DFT results

| formula | symmetry | case | method | volume [Å³ per atom] | measured |
|---|---|---|---|---|---|
| V₂IrRh | Cmmm | - | GGA-PBEsol | 13.3 | - |
| MAX-phase Ti₂GaN | - | +2.25% uniaxial strain parallel to [0001] | r²SCAN+D3(BJ) | 12.8 | - |
| Cd₃HgS₄ | R3m | - | GGA-PBEsol | 25.0 | - |
| CoPt₆Fe₅ | Cmmm | - | GGA-PBEsol | 13.3 | - |
| Pb₂Cd₂SnSe₅ | R3m | R3m atomic arrangement with 12% mixed pairs | GGA-PBEsol | 25.5 | - |
| Nb₆FeBi₂ | P6̄2m | - | r²SCAN | 18.9 | - |
| Ga₆AlP₆As | R3m | - | GFN1-xTB (tight binding) | 22.5 | - |
| 3R-TaSe2 | R3m | at 4 GPa | HSE06+D3(BJ) | 19.3 | TaSe2 (P63/mmc) at ambient pressure: volume 21.58 Å³/atom (diffraction) |